Calculations on the Rh-Co-Ru-Al compound RhCo2Ru2Al5 (P4/mmm) with PBEsol+DMFT yield a largest persistent d-electron local moment in the paramagnet of 0.132 μ_B, a largest unscreened (instantaneous) d-shell local moment of 1.374 μ_B and a quasiparticle mass enhancement 1/Z of 1.233. Calculations on Fe3Ge (Pm-3m) with PET-OMat-S (machine-learned potential) yield an average volume per atom of 12.0 Å^3/atom. Experiment gives Fe3Ge (P63/mmc) a volume of 12.21 Å³/atom (diffraction). With PET-MAD-S 1.6 (machine-learned potential), we obtain for In2Ge (Fm-3m) (remark: without LO-TO splitting) a highest phonon wavenumber at q = 0 (without LO–TO splitting) of 119 cm^-1. With HSE06+D3(BJ), we obtain for C6H12CuN2O8 (P-1) a formation energy of -0.59 eV/atom. Calculations on the Cu-Pt-Co-Al compound CuPt2CoAl4 (Cmmm) with r²SCAN yield an average volume per atom of 13.3 Å^3/atom. Calculations on the Ni-Ag-Ir compound NiAgIr3 (Cm) with r²SCAN yield an average volume per atom of 14.2 Å^3/atom. Calculations on CFI3 (Pnma) (at 6 GPa) with HSE06+D3(BJ) (remark: doubtful) yield an electron band mass of 1.14 m_e. Calculations on UWB4 (uranium tungsten boride) (Cmmm) (+2% biaxial strain in the (001) plane) with HSE06 yield a calculated energy band gap of 0.00 eV. With revTPSS, we obtain for the Ta-Rh-Co compound TaRhCo2 (P4/mmm) an average DOS within approximately ±0.2 eV of the Fermi level of 0.727 states/eV per atom and a Fermi-surface average of vF of 3.309 10⁵ m/s. With HSE06, we obtain for CdPb2S2Se (Imm2) a unit-cell parameter a of 4.095 Å, a unit-cell edge length b of 6.003 Å, a c of 12.44 Å, a mass per unit volume of 7.275 g cm⁻³ and an average nearest-neighbor distance of 2.810 Å. Calculations on Ge2NbSi2W (C2/m) (-1.6% biaxial strain in the (001) plane) with r²SCAN yield a calculated energy band gap of 0.00 eV. With MACE-MPA-0 (machine-learned potential), we obtain for the Rh-Sn compound RhSn4 (P3121) (+1% biaxial strain in the (11-20) plane) an E(ε) − E(0) of 1.696 meV atom⁻¹ and a half-trace of the in-plane stress tensor (compression negative) of 1.139 GPa.